Calculated properties

When the (201) surface of YAlGeO5 (Pbam) is calculated with DFT (r2SCAN), the VBM depth below vacuum is 6.15 eV.

We ran DFT (r2SCAN) on Al3Cr(213) (No. 139) and found that its surface formation energy is 1.60 J/m2.

We ran PBE0 on alpha-CsCl (Pm-3m) and found that its average volume per atom is 36.2 Å³ per atom. In the lab, it shows a volume of 35.04 Å³/atom (diffraction).

When GaZn4Cu3 (No. 187) is calculated with isotropic Eliashberg theory in r2SCAN, the isotropic Eliashberg Tc (r2SCAN) is 0.0 K.

We ran r2SCAN+rVV10 on Cd2HgTe2Se (No. 119) and found that its average volume per atom is 32.5 Å³ per atom.

We ran AMSET, without screening, in r2SCAN with spin-orbit coupling on CuNiSbS3 (P212121) (temperature: 600, carriers: electrons, doping: 19) and found that its electron mobility at 600 K (AMSET) is 9 cm2/V·s, its Seebeck coefficient calculated with AMSET at 600 K and an electron concentration of 10¹⁹ cm⁻³ is -498 μV K⁻¹ and its AMSET-calculated power factor (PF) at 600 K, maximised over electron concentration is 14.4 μW/(cm K²).

When MgBa2TeO6 (No. 225) is calculated with hybrid DFT (HSE06), the calculated smallest direct band-gap energy Eg,dir is 4.10 eV, the density is 6.48 g/cm^3 and the energy relative to competing phases is -63 meV/atom.

We ran DFT (r2SCAN) on Ta2NaSe4 (No. 44) and found that its rms electron velocity at the Fermi level is 3.13 10⁵ m/s, its plasma frequency ωp along a is 2.60 eV, its plasma frequency ωp along b is 1.09 eV and its unscreened plasma frequency along c is 2.76 eV.